{"formula": "Te", "sg": "Pm-3m", "xc": "PET-OMAD-S (machine-learned potential)", "volume [Å³/atom]": 31.1, "experiment": "Te (P3221): volume 33.77 Å³/atom (diffraction)"}
{"formula": "ordered Ge0.5Si2.5N4", "sg": "I-4", "case": "ε_biax = -1% in the (110) plane", "xc": "SevenNet-l3i5+D3(BJ) (machine-learned potential)", "volume [Å³/atom]": 9.7}
{"formula": "Al2NAs", "sg": "P3m1", "xc": "PBE+D4", "volume [Å³/atom]": 14.0}
{"formula": "ordered In1.5Al0.5BN3", "sg": "Cm", "xc": "r2SCAN", "volume [Å³/atom]": 11.6}
{"formula": "Ca2TiNbO6 (calcium titanium niobium oxide)", "sg": "P4/mmm", "xc": "SevenNet-l3i5 (machine-learned potential)", "volume [Å³/atom]": 12.6}
{"formula": "ordered GeS0.5Se0.25Te0.25", "sg": "I-4m2", "case": "at 4 GPa", "xc": "PBE", "volume [Å³/atom]": 21.3}
{"formula": "Sr2TiSnO6 (strontium titanium tin oxide)", "sg": "C2/m", "xc": "PBEsol", "volume [Å³/atom]": 12.7}
{"formula": "PbSiC2", "sg": "I-42d", "xc": "PET-MAD-S 1.6 (machine-learned potential)", "volume [Å³/atom]": 13.9}
{"formula": "α-CsSnBr3", "xc": "PET-OMat-S (machine-learned potential)", "volume [Å³/atom]": 41.1}
{"formula": "ordered Mg0.25Cd0.75S0.5Se0.5", "sg": "P3m1", "xc": "PET-OMAD-S (machine-learned potential)", "volume [Å³/atom]": 25.9}
{"formula": "ordered Sn0.5Ge0.5Te", "sg": "R3m", "case": "ε_biax = -1% in the (0001) plane", "xc": "PET-MAD-S 1.6 (machine-learned potential)", "volume [Å³/atom]": 30.3}
{"formula": "ordered Hg0.5Cd0.5S", "sg": "P63mc", "xc": "LDA", "volume [Å³/atom]": 24.6}
{"formula": "MnGeS2", "sg": "Pmmm", "xc": "PBEsol", "volume [Å³/atom]": 17.3}
{"formula": "HfZr2SnS8 (hafnium zirconium tin sulfide)", "sg": "I-4", "case": "at 1 GPa", "xc": "PBEsol", "volume [Å³/atom]": 20.1}
{"formula": "HfCoPtSi2 (hafnium cobalt platinum silicide)", "sg": "I-4m2", "xc": "PBE", "volume [Å³/atom]": 14.8}
{"formula": "Y2Sc3N5", "sg": "I4/mmm", "xc": "r2SCAN", "volume [Å³/atom]": 12.8}
{"formula": "CdMnTe2", "sg": "R3m", "xc": "PBEsol", "remark": "not the ground state", "volume [Å³/atom]": 32.3}
{"formula": "KIr4O8 (potassium iridium oxide)", "sg": "I4/m", "case": "-1% strain applied along the [001] axis", "xc": "MACE-MPA-0 (machine-learned potential)", "volume [Å³/atom]": 12.7, "experiment": "unstrained KIr4O8 (I4/m): volume 12.23 Å³/atom (110 K, diffraction)"}
{"formula": "SrSn2Si2 (strontium tin silicide)", "sg": "P-3m1", "case": "+2.25% strain applied along the [0001] axis", "xc": "PET-OMAD-S (machine-learned potential)", "volume [Å³/atom]": 25.9}
{"formula": "ZrTi3Si2Ge2", "sg": "Pm", "case": "-1% biaxial strain in the (001) plane", "xc": "PET-OMat-S (machine-learned potential)", "volume [Å³/atom]": 16.2}
{"formula": "TiCr3Al2C2 (titanium chromium aluminum carbide)", "sg": "P3m1", "case": "-1.2% strain applied along the [11-20] axis", "xc": "PBEsol", "volume [Å³/atom]": 11.3}
{"formula": "CoZnO2 (cobalt zinc oxide)", "sg": "Cm", "case": "ε_biax = -0.75% in the (001) plane", "xc": "PET-OMat-S (machine-learned potential)", "volume [Å³/atom]": 12.2}
{"formula": "rock-salt LiH", "xc": "LDA", "volume [Å³/atom]": 7.5, "experiment": "volume 8.16 Å³/atom (diffraction)"}
{"formula": "SnTi3O8 (tin titanium oxide)", "sg": "Cmmm", "xc": "rigid-ion Morse (force field)", "volume [Å³/atom]": 10.8}